| Compound | Symmetry | Case | Theory | Remark | Result | experimental value |
|---|---|---|---|---|---|---|
| GaAlN2 | R3m | -1% uniaxial strain along [1-100] | PET-OMAD-S+D3(BJ) (machine-learned potential) | - | volume per atom 10.7 Å3/atom | - |
| CaCd2Sb2 | P-3m1, #164 | - | PBEsol | - | enthalpy of formation -0.45 eV/atom | - |
| Ti2Ag | I4/mmm, #139 | - | PBEsol | - | basal-plane resistivity due to electron-phonon scattering at 300 K 28.92 micro-ohm cm; phonon-limited resistivity along the c axis at 300 K 19.35 micro-ohm cm; total EPC strength λ 0.354; electron mean free path λ (300 K) 6.387 nm | - |
| PdSe | P6_3/mmc, #194 | - | SevenNet-l3i5 (machine-learned potential) | - | lowest optical phonon frequency at Γ (imaginary shown as negative) -25.60 cm^-1 | - |
| Mg2SiSe4 | Fd-3m, #227 | - | PBEsol | - | bulk elastic modulus 64 GPa | - |
| Ga3P2As | P3m1 | - | PBEsol | - | volume per atom 20.9 Å3/atom | - |
| diamond-cubic Ge | Fd-3m | - | PBE | - | volume per atom 23.8 Å3/atom | volume 22.63 Å³/atom (diffraction) |
| MoCoNiCu | I-4m2, #119 | - | PBEsol | - | Debye temperature from elastic constants 446.8 K | - |
| TaRhAl2 | P4/mmm | - | r2SCAN | - | density of electronic states g(E) within roughly 0.2 eV on either side of the Fermi level 0.482 states/eV per atom; Fermi velocity averaged over the Fermi surface 5.317 10⁵ m/s; G_Hill 79.48 GPa; Hill-averaged Young's modulus 208.4 GPa; elastic stiffness c11 274.1 GPa; elastic stiffness c12 154.3 GPa | - |
| Cu3Au-type PtCu3 | - | +2.4% uniaxial deformation along [001] | PET-OMat-S (machine-learned potential) | - | total energy per atom referenced to zero strain 2.424 meV/atom; tension-positive uniaxial stress 2.551 GPa | - |
| rock-salt CsH | - | - | PBEsol | - | theoretical band gap Eg 2.05 eV | band gap 4.4 eV (at zero pressure) |
| B2NAs | P-4m2 | - | PBEsol | without LO-TO splitting | ω_max(Γ) 836 cm^-1 | - |
| 1T-PdTe2 | - | -4.5% [11-20] uniaxial strain, lateral dimensions fixed | PBE | - | density of electronic states g(E) within roughly 0.2 eV on either side of the Fermi level 0.477 states/eV per atom; Fermi velocity averaged over the Fermi surface 6.931 10⁵ m/s; total energy per atom referenced to zero strain 17.17 meV/atom; tension-positive uniaxial stress -4.977 GPa | - |
| Al2BP3 | P3m1, #156 | (0001) biaxial strain, ε = -0.8% | PBEsol | - | volume per atom 17.2 Å3/atom | - |
| Li2SiN2 | I4/mmm, #139 | using the Li2CN2 cell parameters | HSE06 | - | theoretical minimum direct band gap 2.739 eV | - |
| zinc-blende GaP | - | under 2 GPa | B3LYP | - | theoretical minimum direct band gap 3.268 eV | GaP (F-43m) at ambient pressure: smallest direct gap 2.78 eV (E0 end point of the alloy series) |
| InGaNAs | P3m1, #156 | - | PBEsol | - | enthalpy of formation 0.18 eV/atom | - |
| diamond cubic Si | - | - | rSCAN | - | volume per atom 20.1 Å3/atom | volume 20.02 Å³/atom (298 K, diffraction) |
| tetragonal BaO2 | I4/mmm | - | LDA | - | volume per atom 15.7 Å3/atom | volume 16.52 Å³/atom (diffraction) |
| ordered Al0.5Ga0.5P | P-4m2, #115 | - | PBEsol | - | orientation-averaged phonon thermal conductivity at 300 K 44.80 W/m-K; lattice thermal conductivity perpendicular to the c axis at 300 K 48.26 W/m-K; average lattice thermal conductivity of the isotopically pure crystal at 300 K 45.87 W/m-K | - |
| 4H-ZnS | - | - | Stillinger-Weber (force field) | - | volume per atom 19.7 Å3/atom | volume 19.81 Å³/atom (4-layer polytype, diffraction) |
| rutile-type IrO2 | - | - | PBE | - | density of electronic states g(E) within roughly 0.2 eV on either side of the Fermi level 0.512 states/eV per atom | - |
| Cu3AsS4 | I-42m, #121 | - | PBEsol | doubtful | density of electronic states g(E) within roughly 0.2 eV on either side of the Fermi level 0.176 states/eV per atom | - |
| TaSiC2 | P-4m2 | - | PBEsol | - | elastic stiffness c33 336.8 GPa; elastic stiffness c44 65.61 GPa; VRH Poisson's ratio 0.338; polycrystalline longitudinal elastic wave velocity vl 6.361 km s⁻¹; transverse acoustic velocity vT in polycrystalline form 3.150 km s⁻¹; Debye temperature from elastic constants 458.5 K | - |
| layered LiRhO2 | - | (0001) biaxial strain, ε = -1% | HSE06@PBE | - | theoretical minimum direct band gap 3.287 eV | - |
| Rb3AgCl4 | Pm-3m, #221 | - | LDA | - | Debye temperature from elastic constants 186.6 K | - |
| AlHfC2 | P-6m2, #187 | - | PET-OMat-S (machine-learned potential) | - | G_Hill 66.43 GPa; Hill-averaged Young's modulus 175.8 GPa; VRH Poisson's ratio 0.323; polycrystalline longitudinal elastic wave velocity vl 5.976 km s⁻¹; transverse acoustic velocity vT in polycrystalline form 3.054 km s⁻¹; Debye temperature from elastic constants 429.1 K | - |
| ordered Ta0.75Nb0.25C | P4/mmm, #123 | - | PBEsol | - | lowest optical phonon frequency at Γ (imaginary shown as negative) 116.3 cm^-1; basal-plane resistivity due to electron-phonon scattering at 300 K 16.19 micro-ohm cm; phonon-limited resistivity along the c axis at 300 K 17.50 micro-ohm cm; total EPC strength λ 0.777; electron mean free path λ (300 K) 4.450 nm | - |
| TaMo3 | Pm-3m | - | EAM (force field) | - | volume per atom 17.3 Å3/atom | - |
| Ag | Fm-3m, #225 | (001) biaxial strain, ε = +0.75% | PBEsol | doubtful: the k-mesh, or the interpolation on it, may be too coarse | total energy per atom referenced to zero strain -0.064 meV/atom; average in-plane normal stress (+ tensile, − compressive) 0.082 GPa | - |
| NaAlSi | P4/nmm | +1% biaxial strain in the (001) plane | SevenNet-0 (machine-learned potential) | - | total energy per atom referenced to zero strain 0.799 meV/atom; average in-plane normal stress (+ tensile, − compressive) 0.594 GPa | - |
| α-Li3Sb | - | - | mBJ | - | conduction-band effective mass 0.32 m₀ | - |